Relaxed structures from a DFT study of As on O's site in Nb2O5 (C2/c)

They can include metastable forms and reference structures, such as a clean host or a free molecule. Learned potentials proposed many of the starting structures, and made any amorphous part.

A periodic cell (AsNb20O49, charge +7), relaxed in r2SCAN with forces of up to 0.38 eV/Å left:
70
Lattice="6.3972 -7.3394 0.0298 -7.8231 -2.4465 5.3619 -4.9713 -7.3394 -5.4214" pbc="T T T"
O -5.496 -6.957 -4.174
Nb -3.633 -10.943 -4.051
Nb -3.596 -6.073 -4.146
Nb -0.871 -13.113 -3.964
O -1.407 -15.047 -3.586
As -6.07 -8.558 -3.573
O -1.823 -10.136 -3.379
O -4.491 -9.265 -3.118
O 2.013 -11.974 -2.921
O -7.012 -9.931 -2.819
O -0.75 -7.629 -2.504
O -0.723 -12.493 -2.303
O -3.299 -11.763 -2.044
O 3.175 -9.418 -2.026
O -3.336 -6.958 -2.047
O -6.078 -7.918 -1.753
Nb -4.331 -13.334 -1.451
O -6.101 -12.659 -1.473
Nb 1.902 -5.96 -1.454
O 0.197 -5.272 -1.484
Nb 2.024 -10.945 -1.401
O 0.291 -10.174 -1.354
Nb -1.548 -6.171 -1.439
Nb -1.491 -10.919 -1.271
Nb -7.973 -8.613 -1.335
Nb -4.235 -8.409 -1.065
O -2.445 -14.301 -0.758
O -2.445 -4.443 -0.783
O -8.871 -11.856 -0.72
O -2.531 -9.344 -0.717
O -4.986 -14.928 -0.3
O -5.048 -10.053 -0.268
O 1.75 -7.538 -0.269
O -4.948 -5.134 -0.197
O 1.396 -2.695 -0.218
O -7.721 -14.44 0.174
O -7.817 -9.498 0.195
O -1.525 -6.973 0.206
O -1.487 -11.868 0.282
O -1.351 -1.957 0.251
O -3.977 -12.572 0.618
O -10.383 -10.097 0.598
O -3.926 -2.788 0.615
O -4.029 -7.668 0.701
O 2.422 -5.215 0.652
Nb -8.605 -6.252 1.107
Nb -2.275 -3.956 1.124
O -0.309 -9.211 1.246
O -6.81 -6.934 1.161
O -6.806 -11.794 1.303
Nb -8.594 -11.089 1.317
Nb -5.06 -11.036 1.296
Nb 1.471 -8.555 1.263
O -0.412 -4.381 1.294
Nb -2.096 -8.533 1.402
Nb -5.133 -6.035 1.382
O -9.662 -7.7 1.882
O -3.201 -5.286 2.045
O -3.131 -10.153 2.075
O -5.681 -9.477 2.437
O 0.92 -7.015 2.448
O -5.738 -4.565 2.488
O -2.112 -7.604 2.926
O -8.394 -5.399 2.872
O -4.596 -2.072 3.279
O -4.686 -6.974 3.378
Nb -2.735 -11.295 3.682
O -1.127 -10.219 3.973
Nb -2.908 -6.044 4.051
Nb -5.756 -3.568 4.065

A periodic cell (AsNb20O49, charge +6, atomic moments summing to 0.9 μB), relaxed in r2SCAN with forces of up to 0.17 eV/Å left:
70
Lattice="6.3972 -7.3394 0.0298 -7.8231 -2.4465 5.3619 -4.9713 -7.3394 -5.4214" pbc="T T T"
O -5.51 -6.943 -4.186
Nb -3.58 -6.082 -4.15
Nb -0.876 -13.095 -3.963
Nb -3.641 -10.932 -4.036
O -1.428 -15.03 -3.615
As -6.118 -8.536 -3.577
O -1.838 -10.114 -3.358
O -4.522 -9.247 -3.122
O 2.015 -11.978 -2.936
O -7.049 -9.928 -2.825
O -0.722 -7.621 -2.505
O -0.735 -12.476 -2.31
O -3.301 -11.75 -2.022
O 3.17 -9.434 -2.029
O -3.304 -6.94 -2.04
O -6.142 -7.896 -1.791
O -6.103 -12.647 -1.475
O 0.205 -5.259 -1.482
Nb -4.334 -13.323 -1.445
Nb 2.021 -10.952 -1.408
O 0.299 -10.171 -1.364
Nb -1.548 -6.18 -1.426
Nb 1.9 -5.96 -1.438
Nb -7.986 -8.612 -1.34
Nb -1.501 -10.88 -1.233
Nb -4.257 -8.441 -1.154
O -2.456 -14.299 -0.758
O -2.44 -4.443 -0.778
O -8.869 -11.851 -0.725
O -2.469 -9.354 -0.632
O -4.986 -14.931 -0.301
O 1.735 -7.535 -0.266
O -5.035 -10.048 -0.249
O -4.945 -5.158 -0.232
O 1.402 -2.702 -0.208
O -7.737 -14.406 0.18
O -7.814 -9.497 0.192
O -1.464 -6.951 0.223
O -1.377 -1.955 0.245
O -1.463 -11.89 0.294
O -3.981 -12.57 0.617
O -10.374 -10.099 0.596
O -3.951 -2.799 0.61
O 2.404 -5.202 0.663
O -3.924 -7.662 0.763
Nb -8.596 -6.247 1.097
Nb -2.28 -3.939 1.122
O -0.31 -9.214 1.244
O -6.813 -6.963 1.171
O -6.812 -11.784 1.292
Nb -8.608 -11.08 1.321
Nb -5.064 -11.028 1.313
Nb 1.451 -8.559 1.264
Nb -5.09 -6.136 1.308
O -0.414 -4.37 1.313
Nb -2.127 -8.519 1.404
O -9.657 -7.699 1.872
O -3.196 -5.284 2.034
O -3.136 -10.146 2.101
O -5.689 -9.481 2.448
O 0.911 -7.011 2.456
O -5.701 -4.631 2.481
O -8.396 -5.402 2.873
O -2.09 -7.605 2.952
O -4.61 -2.078 3.263
O -4.674 -6.992 3.392
Nb -2.727 -11.293 3.687
O -1.111 -10.244 3.97
Nb -2.912 -6.048 4.037
Nb -5.734 -3.619 4.012

A periodic cell (AsNb20O49, charge +7), relaxed in r2SCAN with forces of up to 0.19 eV/Å left:
70
Lattice="6.3972 -7.3394 0.0298 -7.8231 -2.4465 5.3619 -4.9713 -7.3394 -5.4214" pbc="T T T"
Nb -0.683 -13.569 -4.172
Nb -3.385 -6.312 -4.18
Nb -3.463 -11.062 -4.106
O -5.258 -6.751 -4.079
O -1.69 -15.055 -3.459
O -1.648 -10.203 -3.461
O -4.177 -9.475 -2.94
O -6.912 -10.065 -2.553
O -0.771 -7.639 -2.561
O -0.566 -12.631 -2.388
O -3.136 -11.817 -2.057
O 3.173 -9.523 -2.058
O -3.284 -6.904 -2.101
Nb -1.458 -10.704 -1.514
O 0.419 -10.277 -1.502
Nb -7.925 -8.79 -1.525
O 0.316 -5.337 -1.495
O -5.955 -12.606 -1.356
Nb -4.271 -8.499 -1.419
O -6.1 -7.62 -1.438
Nb -1.466 -6.122 -1.365
Nb -4.21 -13.294 -1.327
Nb 2.051 -6.096 -1.326
Nb 2.192 -10.768 -0.988
O -2.041 -14.212 -0.811
O -8.818 -11.857 -0.798
As -6.718 -6.037 -0.818
O -2.446 -9.319 -0.707
O 3.986 -6.955 -0.67
O -2.53 -4.556 -0.669
O -5.106 -5.326 -0.455
O -4.971 -9.995 -0.253
O 1.438 -2.805 -0.278
O -4.714 -14.888 -0.195
O 1.399 -7.62 -0.243
O -1.25 -11.99 -0.035
O -1.437 -2.189 0.134
O -7.776 -14.336 0.225
O -7.803 -9.475 0.166
O -1.405 -7.031 0.201
O -10.313 -10.24 0.546
O -3.782 -12.513 0.631
O -3.936 -7.67 0.629
O 2.502 -5.264 0.669
O -4.005 -2.768 0.711
O -6.691 -6.68 0.964
Nb -8.405 -11.039 1.248
O -6.67 -11.803 1.273
Nb -4.941 -10.946 1.318
O -0.366 -9.316 1.325
O -0.266 -4.508 1.336
Nb -1.945 -3.702 1.266
Nb -2.123 -8.554 1.372
Nb 1.321 -8.415 1.417
Nb -8.628 -6.121 1.394
Nb -4.75 -6.188 1.539
O -3.129 -5.191 1.934
O -3.133 -10.141 2.012
O -9.705 -7.601 2.022
O -5.702 -4.549 2.319
O -5.662 -9.491 2.466
O 0.739 -6.97 2.522
O -2.149 -7.56 2.905
O -8.411 -5.139 2.867
O -4.691 -6.943 3.33
O -4.683 -2.078 3.337
Nb -2.799 -10.907 3.992
Nb -5.717 -3.771 3.953
O -1.041 -10.211 4.094
Nb -2.748 -6.057 4.105

A periodic cell (AsNb20O49, charge +6, atomic moments summing to 0.9 μB), relaxed in r2SCAN with forces of up to 0.25 eV/Å left:
70
Lattice="6.3972 -7.3394 0.0298 -7.8231 -2.4465 5.3619 -4.9713 -7.3394 -5.4214" pbc="T T T"
Nb -0.686 -13.559 -4.183
Nb -3.391 -6.318 -4.173
Nb -3.469 -11.049 -4.114
O -5.263 -6.755 -4.077
O -1.696 -15.052 -3.454
O -1.654 -10.19 -3.468
O -4.182 -9.464 -2.949
O -0.776 -7.641 -2.564
O -6.938 -10.087 -2.55
O -0.575 -12.615 -2.404
O -3.138 -11.815 -2.058
O 3.17 -9.518 -2.051
O -3.297 -6.885 -2.107
Nb -1.461 -10.712 -1.521
O 0.423 -10.285 -1.504
Nb -7.905 -8.783 -1.523
O 0.313 -5.332 -1.503
O -5.957 -12.614 -1.356
Nb -4.265 -8.509 -1.41
O -6.101 -7.642 -1.43
Nb -1.464 -6.129 -1.372
Nb -4.215 -13.301 -1.323
Nb 2.068 -6.055 -1.349
Nb 2.197 -10.769 -0.981
O -2.077 -14.213 -0.817
O -8.813 -11.847 -0.789
As -6.73 -6.031 -0.82
O -2.441 -9.315 -0.716
O 3.979 -6.951 -0.681
O -2.527 -4.557 -0.676
O -5.096 -5.327 -0.437
O -4.971 -10.01 -0.255
O 1.441 -2.796 -0.281
O -4.735 -14.883 -0.183
O 1.417 -7.596 -0.241
O -1.267 -11.973 -0.027
O -1.438 -2.189 0.148
O -7.773 -14.339 0.217
O -7.801 -9.47 0.172
O -1.403 -7.033 0.194
O -10.312 -10.239 0.548
O -3.788 -12.516 0.634
O -3.924 -7.691 0.638
O 2.498 -5.254 0.663
O -4.002 -2.769 0.712
O -6.71 -6.692 0.98
Nb -8.4 -11.043 1.24
O -6.666 -11.806 1.28
Nb -4.937 -10.943 1.327
O -0.351 -9.314 1.313
O -0.256 -4.519 1.333
Nb -1.952 -3.739 1.279
Nb -2.115 -8.565 1.375
Nb 1.334 -8.399 1.409
Nb -8.633 -6.12 1.398
Nb -4.771 -6.194 1.5
O -3.125 -10.145 2.014
O -9.704 -7.602 2.016
O -3.107 -5.195 1.963
O -5.704 -4.561 2.328
O -5.661 -9.485 2.457
O 0.726 -6.969 2.519
O -2.113 -7.572 2.903
O -8.427 -5.138 2.872
O -4.681 -2.078 3.332
O -4.636 -6.944 3.368
Nb -5.704 -3.751 3.943
Nb -2.8 -10.916 4.016
O -1.037 -10.215 4.097
Nb -2.767 -6.062 4.085

A periodic cell (AsNb48O119, charge +7), relaxed in r2SCAN:
168
Lattice="-12.7944 0 -0.0595 -3.5454 7.3394 -10.813 -3.5454 -7.3394 -10.813" pbc="T T T"
O -17.448 -0.409 -21.043
O -7.45 0.534 -20.203
O -10.238 -0.378 -19.667
O -12.738 0.288 -19.113
O -15.725 -0.237 -18.794
O -9.103 2.034 -18.593
O -18.257 0.448 -18.295
O -11.782 -2.093 -18.223
Nb -10.044 -1.485 -17.647
Nb -6.339 -1.225 -17.556
O -8.226 -0.301 -17.578
Nb -16.395 1.247 -17.614
Nb -12.815 1.284 -17.6
O -14.579 1.977 -17.626
O -17.404 -2.039 -16.967
O -10.572 0.438 -17.012
As -8.859 1.277 -16.994
O -17.486 2.792 -16.903
O -7.258 2.013 -16.615
O -7.185 -2.657 -16.412
O -13.263 -0.252 -16.417
O -9.795 2.658 -16.248
O -16.367 0.291 -16.078
O -9.969 -2.18 -15.989
O -12.339 2.102 -15.571
O -12.482 -2.831 -15.519
O -6.078 -0.321 -15.512
O -8.82 0.646 -15.199
Nb -7.117 -3.676 -14.874
O -15.268 -1.958 -14.945
Nb -17.065 -1.268 -14.89
Nb -13.482 -1.295 -14.884
O -15.188 2.866 -14.885
Nb -16.884 3.674 -14.915
Nb -13.404 3.7 -14.883
O -8.884 -4.416 -14.843
Nb -10.691 -3.749 -14.829
Nb -10.762 1.206 -14.779
Nb -6.913 1.152 -14.588
O -5.306 -2.774 -14.203
O -11.631 -0.367 -14.189
O -5.263 2.129 -14.229
O -11.656 4.543 -14.206
O -14.171 0.295 -13.768
O -7.815 2.787 -13.77
O -14.223 5.167 -13.795
O -14.238 -4.626 -13.695
O -7.83 -2.132 -13.7
O -17.088 -0.231 -13.371
O -17.015 4.615 -13.361
O -17.093 -5.147 -13.334
O -10.682 -2.753 -13.295
O -10.569 2.179 -13.294
O -13.192 -2.07 -12.866
O -13.109 2.799 -12.855
O -6.81 -4.471 -12.789
O -6.843 0.387 -12.831
O -6.792 5.298 -12.813
Nb -14.238 -3.611 -12.179
O -16.012 -2.864 -12.222
O -9.607 -0.438 -12.198
Nb -14.13 1.25 -12.219
O -15.928 2.043 -12.193
Nb -7.817 3.732 -12.19
O -9.578 4.467 -12.153
Nb -14.242 6.127 -12.233
Nb -4.982 6.138 -12.168
Nb -11.435 -6.06 -12.135
Nb -7.88 -5.933 -12.091
O -9.644 -5.272 -12.128
Nb -4.985 -3.61 -12.111
Nb -7.873 -1.274 -12.099
Nb -11.372 -1.223 -12.146
Nb -4.856 1.307 -12.118
Nb -11.369 3.74 -12.128
O -12.46 -4.534 -11.487
O -6.016 -2.05 -11.498
O -12.402 0.344 -11.51
O -5.972 2.817 -11.523
O -12.39 5.272 -11.505
O -14.951 -0.254 -11.063
O -14.905 4.595 -11.071
O -8.584 -2.745 -10.986
O -8.501 2.18 -11.036
O -8.536 7.095 -11.036
O -14.988 -5.105 -10.936
O -11.407 -7.043 -10.599
O -11.366 -2.168 -10.585
O -4.929 0.331 -10.577
O -11.359 2.727 -10.613
O -4.966 5.188 -10.62
O -4.999 -4.56 -10.54
O -13.908 -2.759 -10.158
O -13.878 2.083 -10.151
O -7.523 -5.238 -10.089
O -7.498 -0.352 -10.126
O -7.478 4.545 -10.127
Nb -14.821 -6.287 -9.554
Nb -5.689 -6.23 -9.592
Nb -12.171 -3.657 -9.46
O -3.93 -1.996 -9.479
Nb -14.964 -1.216 -9.524
Nb -5.673 -1.188 -9.494
O -10.301 0.455 -9.466
Nb -12.08 1.182 -9.475
Nb -8.522 1.207 -9.496
O -3.897 2.892 -9.48
Nb -14.887 3.616 -9.525
Nb -5.667 3.581 -9.517
Nb -12.033 6.034 -9.485
Nb -8.493 6.096 -9.524
O -10.381 -4.455 -9.446
Nb -8.632 -3.736 -9.422
O -10.282 5.34 -9.446
O -13.333 -5.148 -8.768
O -6.684 -2.849 -8.831
O -13.138 -0.374 -8.793
O -6.713 2.1 -8.809
O -13.123 4.539 -8.841
O -9.209 -2.161 -8.272
O -2.857 0.281 -8.273
O -9.249 2.727 -8.314
O -2.839 5.213 -8.303
O -12.126 -2.723 -7.906
O -5.721 -0.304 -7.901
O -12.09 2.165 -7.93
O -5.542 4.591 -7.926
O -14.693 -2.169 -7.468
O -14.627 2.831 -7.463
O -8.173 -4.509 -7.443
O -8.227 0.377 -7.417
Nb -6.483 -3.384 -6.941
O -4.595 -2.969 -6.864
Nb -12.832 -1.115 -6.823
Nb -9.276 -1.108 -6.765
O -11.065 -0.418 -6.763
O -4.64 1.999 -6.752
Nb -12.812 3.694 -6.801
O -11.041 4.46 -6.783
Nb -6.419 1.278 -6.744
Nb -2.858 1.288 -6.747
Nb -9.31 3.615 -6.732
Nb -2.819 -3.431 -6.336
O -7.413 -2.028 -6.072
O -13.854 0.369 -6.127
O -7.442 2.818 -6.099
O -9.914 -2.731 -5.637
O -3.568 -0.262 -5.572
O -9.992 2.139 -5.606
O -12.867 -2.175 -5.273
O -6.416 0.319 -5.187
O -12.821 2.755 -5.242
O -8.945 -0.365 -4.721
O -2.548 2.128 -4.701
O -2.626 -2.777 -4.616
O -11.767 0.461 -4.066
Nb -13.541 1.23 -4.067
O -5.348 -1.955 -4.041
Nb -7.114 -1.187 -4.004
Nb -9.987 1.166 -4.031
Nb -3.657 -1.034 -3.923
O -1.764 -0.33 -3.362
O -8.17 2.066 -3.382
O -4.345 0.418 -2.869
O -7.101 -0.254 -2.453
O -9.65 0.345 -2.028
O -12.443 -0.442 -1.383
O -2.446 0.402 -0.66

A periodic cell (AsNb48O119, charge +6, atomic moments summing to 0.9 μB), relaxed in r2SCAN:
168
Lattice="-12.7944 0 -0.0595 -3.5454 7.3394 -10.813 -3.5454 -7.3394 -10.813" pbc="T T T"
O -17.451 -0.418 -21.042
O -7.448 0.557 -20.19
O -10.238 -0.377 -19.671
O -12.745 0.29 -19.125
O -15.729 -0.238 -18.802
O -9.129 2.044 -18.606
O -18.259 0.45 -18.295
O -11.786 -2.091 -18.228
Nb -10.043 -1.486 -17.648
Nb -6.343 -1.224 -17.56
O -8.238 -0.314 -17.591
Nb -16.394 1.251 -17.61
Nb -12.81 1.291 -17.615
O -14.581 1.977 -17.633
O -17.406 -2.05 -16.986
O -10.613 0.437 -17.036
As -8.897 1.277 -17.008
O -17.49 2.777 -16.881
O -7.272 2.01 -16.629
O -7.185 -2.663 -16.422
O -13.272 -0.246 -16.423
O -9.823 2.67 -16.252
O -16.346 0.282 -16.087
O -9.969 -2.178 -15.987
O -12.351 2.1 -15.576
O -12.479 -2.828 -15.525
O -6.052 -0.339 -15.515
O -8.863 0.633 -15.226
O -15.265 -1.969 -14.965
O -8.887 -4.418 -14.852
Nb -7.124 -3.672 -14.876
Nb -17.068 -1.271 -14.892
Nb -13.492 -1.288 -14.892
O -15.177 2.857 -14.882
Nb -16.89 3.639 -14.869
Nb -13.407 3.693 -14.887
Nb -10.696 -3.746 -14.829
Nb -10.772 1.206 -14.782
Nb -6.934 1.172 -14.682
O -5.302 -2.785 -14.206
O -11.638 -0.366 -14.189
O -5.207 2.148 -14.168
O -11.657 4.54 -14.205
O -14.169 0.284 -13.766
O -7.805 2.768 -13.755
O -14.223 5.169 -13.798
O -14.237 -4.628 -13.696
O -7.819 -2.123 -13.718
O -17.051 -0.253 -13.373
O -17.093 -5.15 -13.333
O -10.681 -2.752 -13.296
O -10.573 2.178 -13.296
O -17 4.64 -13.341
O -13.191 -2.074 -12.871
O -13.115 2.797 -12.855
O -6.811 -4.472 -12.793
O -6.762 0.384 -12.769
O -6.791 5.294 -12.802
Nb -14.235 -3.606 -12.181
O -16.01 -2.866 -12.222
Nb -7.829 -1.186 -12.155
O -9.604 -0.428 -12.212
Nb -14.151 1.252 -12.218
Nb -4.905 1.298 -12.15
O -15.937 2.015 -12.192
Nb -7.815 3.723 -12.187
O -9.58 4.455 -12.151
Nb -14.239 6.123 -12.234
Nb -4.974 6.135 -12.161
Nb -11.434 -6.064 -12.137
Nb -7.878 -5.931 -12.09
O -9.644 -5.274 -12.133
Nb -4.99 -3.601 -12.115
Nb -11.365 -1.215 -12.148
Nb -11.372 3.73 -12.128
O -12.456 -4.535 -11.488
O -6.015 -2.05 -11.501
O -12.402 0.343 -11.509
O -5.975 2.833 -11.507
O -12.39 5.269 -11.506
O -14.944 -0.266 -11.059
O -14.905 4.587 -11.077
O -8.558 -2.702 -10.994
O -8.504 2.179 -11.028
O -8.534 7.092 -11.04
O -14.981 -5.112 -10.942
O -11.408 -7.047 -10.602
O -11.372 -2.163 -10.587
O -4.93 0.335 -10.576
O -11.365 2.722 -10.613
O -4.967 5.199 -10.603
O -4.999 -4.557 -10.547
O -13.91 -2.771 -10.157
O -13.883 2.077 -10.153
O -7.521 -5.231 -10.099
O -7.501 -0.348 -10.116
O -7.479 4.545 -10.121
Nb -14.817 -6.288 -9.555
Nb -5.692 -6.224 -9.599
O -10.373 -4.438 -9.46
Nb -12.16 -3.66 -9.462
Nb -8.619 -3.694 -9.459
O -3.93 -2.004 -9.475
Nb -14.962 -1.228 -9.52
Nb -5.665 -1.169 -9.503
O -10.306 0.45 -9.466
Nb -12.089 1.162 -9.475
Nb -8.525 1.201 -9.49
O -3.896 2.895 -9.468
Nb -14.886 3.615 -9.527
Nb -5.668 3.573 -9.518
Nb -12.03 6.03 -9.485
Nb -8.487 6.096 -9.526
O -10.279 5.339 -9.446
O -13.336 -5.149 -8.77
O -6.684 -2.839 -8.836
O -13.142 -0.382 -8.793
O -6.714 2.097 -8.805
O -13.121 4.532 -8.846
O -9.21 -2.149 -8.274
O -2.86 0.271 -8.269
O -9.25 2.726 -8.31
O -2.835 5.217 -8.311
O -12.123 -2.728 -7.906
O -5.723 -0.307 -7.895
O -12.099 2.157 -7.934
O -5.555 4.582 -7.925
O -14.693 -2.184 -7.462
O -14.631 2.825 -7.466
O -8.18 -4.5 -7.448
O -8.231 0.382 -7.411
Nb -6.492 -3.379 -6.947
O -4.597 -2.973 -6.845
Nb -12.842 -1.144 -6.799
Nb -9.286 -1.106 -6.761
O -11.072 -0.427 -6.763
Nb -12.813 3.686 -6.805
O -11.043 4.456 -6.79
Nb -6.421 1.271 -6.74
Nb -2.856 1.28 -6.744
O -4.639 1.991 -6.748
Nb -9.308 3.623 -6.733
Nb -2.821 -3.439 -6.315
O -7.416 -2.021 -6.07
O -13.859 0.36 -6.124
O -7.442 2.817 -6.101
O -9.915 -2.733 -5.639
O -3.569 -0.274 -5.568
O -9.993 2.143 -5.603
O -12.873 -2.193 -5.268
O -6.417 0.316 -5.181
O -12.822 2.752 -5.242
O -8.951 -0.366 -4.716
O -2.549 2.123 -4.699
O -2.623 -2.785 -4.595
O -11.771 0.458 -4.066
Nb -13.547 1.23 -4.066
O -5.347 -1.961 -4.029
Nb -7.115 -1.196 -4.004
Nb -9.994 1.165 -4.032
Nb -3.653 -1.039 -3.915
O -1.766 -0.331 -3.357
O -8.17 2.066 -3.383
O -4.343 0.414 -2.869
O -7.104 -0.256 -2.457
O -9.65 0.345 -2.025
O -12.438 -0.434 -1.361
O -2.448 0.404 -0.666

A periodic cell (AsNb20O49, charge +7), relaxed in r2SCAN with forces of up to 0.42 eV/Å left:
70
Lattice="6.3972 -7.3394 0.0298 -7.8231 -2.4465 5.3619 -4.9713 -7.3394 -5.4214" pbc="T T T"
Nb -3.667 -11.117 -4.235
Nb -0.634 -13.385 -4.132
O -5.303 -6.942 -4.145
Nb -3.583 -6.173 -4.008
O -1.675 -15.05 -3.424
O -1.63 -10.161 -3.444
O -4.185 -9.549 -3.059
O 2.08 -11.941 -2.929
O -7.174 -10.068 -2.585
O -0.687 -12.589 -2.491
O -0.667 -7.612 -2.53
O -3.255 -11.892 -2.088
O 3.189 -9.322 -2.132
O -3.197 -6.989 -2.11
Nb -1.641 -10.975 -1.702
Nb 2.363 -10.853 -1.496
Nb -4.207 -8.571 -1.514
Nb -7.702 -8.473 -1.391
O -5.96 -7.77 -1.433
Nb -1.374 -6.111 -1.399
O -5.987 -12.602 -1.323
O 0.379 -5.367 -1.313
Nb -4.268 -13.467 -1.208
Nb 2.066 -6.338 -1.248
O 0.39 -10.625 -1.018
O -8.821 -11.858 -0.766
O -2.409 -9.451 -0.75
O -2.39 -14.279 -0.743
O 3.968 -6.968 -0.698
O -2.662 -4.63 -0.716
O -4.952 -10.059 -0.361
O 1.415 -7.852 -0.258
O 1.421 -2.794 -0.345
O -4.951 -14.972 -0.226
O -7.763 -9.484 0.145
O -1.735 -2.224 0.109
O -7.758 -14.338 0.181
O -1.38 -7.095 0.151
O -1.203 -11.773 0.297
O -3.816 -12.514 0.592
O -10.338 -10.157 0.563
O -3.943 -7.7 0.602
O 2.43 -5.324 0.702
O -4.339 -3.059 0.654
As 0.246 -10.938 0.779
Nb -4.911 -10.903 1.239
O -6.693 -6.823 1.199
O -0.468 -4.464 1.24
Nb -8.389 -10.995 1.26
Nb -2.176 -8.529 1.295
Nb -8.541 -6.172 1.321
Nb -2.232 -3.745 1.335
O -6.662 -11.762 1.391
O -0.307 -9.418 1.392
Nb 1.532 -8.293 1.58
Nb -4.922 -6.519 1.754
O -3.119 -10.119 1.969
O -9.545 -7.676 1.966
O -3.281 -5.306 2.007
O -5.775 -4.547 2.178
O -5.628 -9.372 2.369
O 0.604 -6.942 2.451
O -2.188 -7.566 2.836
O -8.539 -5.175 2.847
O -4.684 -2.063 3.306
O -4.728 -7.015 3.519
Nb -2.811 -10.953 4.021
O -1.012 -10.267 4.023
Nb -2.749 -6.005 4.05
Nb -5.633 -3.54 4.177

A periodic cell (AsNb48O119, charge +7), relaxed in r2SCAN with forces of up to 0.17 eV/Å left:
168
Lattice="-12.7944 0 -0.0595 -3.5454 7.3394 -10.813 -3.5454 -7.3394 -10.813" pbc="T T T"
O -17.437 -0.358 -21.01
O -7.454 0.418 -20.291
O -10.269 -0.376 -19.649
O -12.824 0.313 -19.143
O -15.636 -0.282 -18.786
O -11.752 -2.07 -18.271
O -18.183 0.365 -18.316
Nb -16.366 1.174 -17.666
Nb -9.948 -1.17 -17.587
Nb -6.408 -1.21 -17.627
O -8.17 -0.442 -17.612
O -14.605 1.996 -17.572
Nb -12.889 1.136 -17.491
O -17.365 -2.041 -16.957
O -10.951 0.419 -16.941
O -17.594 2.729 -16.928
O -7.095 -2.722 -16.438
O -13.51 -0.333 -16.426
O -9.96 -2.149 -16.05
O -16.376 0.293 -16.078
O -9.727 2.918 -15.915
O -12.474 -2.818 -15.56
O -6.119 -0.326 -15.57
O -12.377 2.125 -15.598
As -8.281 3.793 -15.438
O -8.809 0.545 -14.995
O -8.868 -4.415 -14.877
Nb -10.647 -3.705 -14.891
Nb -7.086 -3.693 -14.898
O -15.278 -2.006 -14.875
Nb -17.047 -1.289 -14.927
Nb -10.693 1.143 -14.892
O -15.291 2.926 -14.919
Nb -17.046 3.599 -14.934
Nb -13.466 3.677 -14.932
Nb -13.484 -1.353 -14.836
Nb -7.034 0.876 -14.456
O -11.665 4.552 -14.274
O -5.292 -2.789 -14.205
O -11.652 -0.373 -14.237
O -5.375 2.072 -14.199
O -7.893 2.833 -14.029
O -14.24 -4.588 -13.765
O -14.166 0.319 -13.805
O -14.202 5.184 -13.797
O -7.788 -2.116 -13.726
O -17.053 -5.156 -13.372
O -17.142 -0.226 -13.42
O -10.647 2.151 -13.379
O -17.114 4.618 -13.436
O -10.666 -2.73 -13.344
O -13.19 -2.071 -12.866
O -13.133 2.839 -12.899
O -6.801 5.281 -12.873
O -6.803 -4.517 -12.81
O -6.865 0.341 -12.696
Nb -14.107 1.266 -12.258
O -9.53 4.4 -12.284
Nb -11.432 -6.045 -12.188
O -9.607 -5.332 -12.178
Nb -14.244 -3.625 -12.2
O -16.011 -2.872 -12.204
Nb -11.353 -1.204 -12.17
O -9.579 -0.465 -12.17
Nb -4.836 1.336 -12.156
O -15.916 2.068 -12.225
Nb -11.371 3.702 -12.214
Nb -14.195 6.152 -12.242
Nb -7.84 -5.982 -12.097
Nb -4.981 -3.642 -12.139
Nb -7.894 -1.395 -12.052
Nb -4.953 6.165 -12.143
Nb -7.764 3.838 -11.995
O -12.392 0.359 -11.554
O -5.982 2.806 -11.571
O -12.377 5.261 -11.558
O -12.434 -4.515 -11.545
O -6.016 -2.097 -11.479
O -14.959 -0.247 -11.164
O -8.488 2.124 -11.137
O -14.896 4.607 -11.092
O -14.943 -5.151 -11.05
O -8.63 -2.866 -11.048
O -8.529 7.059 -11.038
O -11.383 -7.046 -10.664
O -11.338 2.74 -10.675
O -5.003 -4.622 -10.603
O -11.355 -2.168 -10.623
O -4.915 0.32 -10.615
O -4.982 5.15 -10.635
O -13.91 -2.761 -10.185
O -13.852 2.09 -10.182
O -7.521 4.532 -10.191
O -7.542 -5.27 -10.119
O -7.507 -0.408 -10.125
Nb -14.937 -1.149 -9.594
Nb -14.886 3.626 -9.558
Nb -12.069 6.068 -9.55
Nb -14.912 -6.192 -9.544
Nb -5.664 -6.196 -9.479
O -10.416 -4.524 -9.509
Nb -8.71 -3.826 -9.454
Nb -12.204 -3.652 -9.489
Nb -5.637 -1.161 -9.518
O -10.28 0.473 -9.495
Nb -12.063 1.214 -9.487
Nb -8.502 1.202 -9.549
O -3.881 2.875 -9.468
O -10.299 5.342 -9.516
O -3.885 -1.974 -9.418
Nb -5.632 3.611 -9.445
Nb -8.552 6.171 -9.448
O -13.102 4.544 -8.859
O -13.188 -5.216 -8.823
O -6.625 -2.834 -8.786
O -13.096 -0.355 -8.833
O -6.706 2.077 -8.848
O -9.212 -2.208 -8.37
O -2.82 0.362 -8.368
O -9.205 2.739 -8.383
O -2.926 -4.606 -8.306
O -2.846 5.166 -8.348
O -12.064 2.185 -7.951
O -5.701 -5.252 -7.892
O -12.131 -2.726 -7.926
O -5.679 -0.286 -7.928
O -5.683 4.61 -7.933
O -14.63 -1.979 -7.585
O -8.202 0.352 -7.457
O -14.587 2.845 -7.479
O -8.279 -4.559 -7.443
Nb -6.625 -3.662 -7.068
Nb -2.635 -3.527 -6.906
Nb -12.773 3.785 -6.853
Nb -9.202 -1.17 -6.843
Nb -12.784 -1.1 -6.823
O -11.004 -0.468 -6.771
Nb -6.388 1.278 -6.78
Nb -2.812 1.321 -6.808
O -4.615 2.001 -6.777
Nb -9.201 3.699 -6.836
O -10.994 4.458 -6.816
O -4.601 -3.263 -6.437
O -7.413 -2.125 -6.161
O -13.801 0.418 -6.182
O -7.426 2.804 -6.129
O -9.945 -2.717 -5.663
O -3.497 -0.293 -5.662
O -9.953 2.173 -5.661
O -13.11 -2.212 -5.339
O -6.34 0.252 -5.253
O -12.769 2.809 -5.264
O -8.926 -0.358 -4.773
O -2.965 -2.989 -4.723
O -2.526 2.093 -4.719
Nb -13.432 1.331 -4.165
O -5.292 -2.027 -4.058
Nb -7.249 -1.149 -4.101
O -11.725 0.454 -4.127
Nb -9.965 1.261 -4.095
Nb -3.439 -0.889 -3.953
O -1.686 -0.332 -3.418
O -8.145 2.087 -3.437
O -4.375 0.388 -2.949
O -7.107 -0.273 -2.537
O -9.627 0.367 -2.068
O -12.43 -0.461 -1.404
O -2.468 0.35 -0.715
